DFT results

BaSrP4O12 (P2/m, No. 10), shear strain of +1.5% between the [100] and [010] directions
functional: r2SCAN+D3(BJ)
theoretical bandgap: 5.83 eV

AlIn3SbP3 (R3m, No. 160)
functional: PBE+D3
hole effective mass (harmonic mean over directions): 0.127 m_0

W3MoS7Se (P3m1, No. 156), (0001) biaxial strain, ε = +2%
functional: LDA
energy difference ΔE with respect to the unstrained lattice: 12.33 meV atom⁻¹
⟨σ∥⟩ (tension positive): 5.596 GPa

Sn3PtS8 (P-3m1, No. 164)
functional: HSEsol
theoretical bandgap: 1.32 eV

HfNiSn (F-43m), on the lattice of HfPdSn
functional: LDA
mean nearest-neighbour (NN) spacing: 2.701 Å
average nearest-neighbor distance at the 8-coordinate Ni site: 2.701 Å

Mg3SeTe2 (P3m1, No. 156)
functional: PBE+D3(BJ)
hole effective mass (harmonic mean over directions): 0.456 m_0
Voigt–Reuss–Hill shear modulus: 12.50 GPa
Young's modulus (Voigt–Reuss–Hill average): 34.00 GPa
elastic constant C11: 61.32 GPa
elastic constant C12: 31.68 GPa

Ba3HfTi2O9 (Cmmm, No. 65)
functional: PBEsol
ΔHf: -3.28 eV atom⁻¹

zinc-blende GaAs (F-43m)
functional: PBEsol
mean atomic volume: 22.7 Å3/atom
lab value: volume 22.59 Å³/atom (diffraction)

löllingite-type ruthenium diarsenide, [010] axis strained uniaxially by +0.5%
functional: PBEsol
remark: without LO-TO splitting
highest phonon wavenumber at q = 0 (without LO–TO splitting): 304 cm-1

InAlSb2 (P-4m2), -0.75% biaxial strain in the (001) plane
functional: MACE-MPA-0 (machine-learned potential)
mean atomic volume: 32.6 Å3/atom

beta-YDS (C2/m, No. 12), [001] axis strained uniaxially by +1.6%
functional: mBJ
theoretical bandgap: 6.67 eV

Ag9InSnSb (P4mm, No. 99), [110] axis strained uniaxially by +0.8%
functional: PBE
density of states within about 0.4 eV of the Fermi energy: 0.314 states/eV per atom
energy difference ΔE with respect to the unstrained lattice: 0.273 meV atom⁻¹
uniaxial stress (tension positive): 0.589 GPa

Al2O3 (R3m)
functional: WC
theoretical bandgap: 4.08 eV
lab value: Al2O3 (α (sapphire), R-3c): band gap 8.8 eV

In3Ga2Al2P7 (R3m, No. 160), +2.4% biaxial strain parallel to (10-10), zero out-of-plane strain
functional: PET-OMat-S (machine-learned potential)
energy difference ΔE with respect to the unstrained lattice: 13.16 meV atom⁻¹
⟨σ∥⟩ (tension positive): 3.606 GPa

InB4N5 (R3m, No. 160)
functional: r2SCAN
mass density: 4.958 g/cm³
mean nearest-neighbour (NN) spacing: 1.637 Å
unit cell dimension a: 2.608 Å
c lattice constant: 38.91 Å

MgGeO2 (Amm2, No. 38)
functional: PBE
ΔHf: -1.72 eV atom⁻¹

LiGaSe2 (R3m), +3.6% shear strain between [1-100] and [0001]
functional: PBE
mean nearest-neighbour (NN) spacing: 2.410 Å
shortest Ga–neighbor distance in the first coordination shell: 2.317 Å
maximum first-shell Ga–neighbour separation r_max: 2.589 Å

TaTiSe4 (P-6m2, No. 187)
functional: PBE+D3(BJ)
density of states within about 0.2 eV of the Fermi energy: 0.590 states/eV per atom

Zn3SeTe2 (Cmc21, No. 36), (001) biaxial strain, ε = +3%
functional: PBE
mean atomic volume: 28.5 Å3/atom

Co3Ni (P2/m, No. 10)
functional: PBEsol
ΔHf: -0.01 eV atom⁻¹

Zr3N (R-3c, No. 167), (0001) biaxial strain, ε = -2.25%
functional: PBEsol
mean atomic volume: 17.2 Å3/atom

HfZr2TiO8 (P2/m, No. 10), (001) biaxial strain, ε = +2%
functional: r2SCAN
unit cell dimension a: 4.880 Å
b-axis lattice constant: 3.249 Å
c lattice constant: 9.342 Å
mass density: 6.019 g/cm³
mean nearest-neighbour (NN) spacing: 2.049 Å
shortest Hf–neighbor distance in the first coordination shell: 2.094 Å

TaSi3C2Ge2 (P3m1, No. 156), under an applied pressure of 6 GPa
functional: rev-vdW-DF2
mean atomic volume: 14.2 Å3/atom

Fe2Ge3Si (Fmm2)
functional: PBE
density of states within about 0.4 eV of the Fermi energy: 0.417 states/eV per atom
largest on-site spin moment: 1.323 μ_B

2H-SiC (P63mc), -0.75% biaxial strain in the (0001) plane
functional: GFN1-xTB (tight binding)
theoretical min. direct gap: 4.180 eV
lab value: unstrained SiC (3C, F-43m): smallest direct gap 5.8 eV (X5v-X1c critical point transition, assigned with band calculation, reflectivity)

Au3In4Sn2 (P3m1)
functional: TPSS
density of states within about 0.2 eV of the Fermi energy: 0.356 states/eV per atom

cubic CsPbBr3 (Pm-3m)
functional: PBEsol0
theoretical min. direct gap: 2.987 eV

NbWTe4, nanosheet, uniaxial strain of +3% parallel to the shortest primitive vector, no Poisson relaxation
functional: LDA
remark: doubtful: the average over energy may be far from the value at the Fermi level itself, and can even change the other way
density of states within about 0.2 eV of the Fermi energy: 0.701 states/eV per atom

CsRbGe2Cl6 (Pm, No. 6), [100] axis strained uniaxially by -0.8%
functional: revPBE+D3(BJ)
remark: doubtful
hole effective mass (harmonic mean over directions): 2.086 m_0

TaW (P2/m, No. 10), [100] axis strained uniaxially by -0.5%
functional: r2SCAN
unit cell dimension a: 2.800 Å
b-axis lattice constant: 4.575 Å
c lattice constant: 10.51 Å
mass density: 18.05 g/cm³
mean nearest-neighbour (NN) spacing: 2.752 Å
shortest Ta–neighbor distance in the first coordination shell: 2.743 Å

Ti4Nb4C5 (Cm, No. 8), (001) biaxial strain, ε = +2.4%
functional: PBE
density of states within about 0.4 eV of the Fermi energy: 0.485 states/eV per atom
energy difference ΔE with respect to the unstrained lattice: 15.62 meV atom⁻¹
⟨σ∥⟩ (tension positive): 7.868 GPa

Sn5Si3C4 (Pm, No. 6)
functional: PBE
mass density: 5.336 g/cm³
mean nearest-neighbour (NN) spacing: 2.047 Å
unit cell dimension a: 6.593 Å
b-axis lattice constant: 3.733 Å
c lattice constant: 9.180 Å
lattice parameter β (conventional cell): 91.30 degrees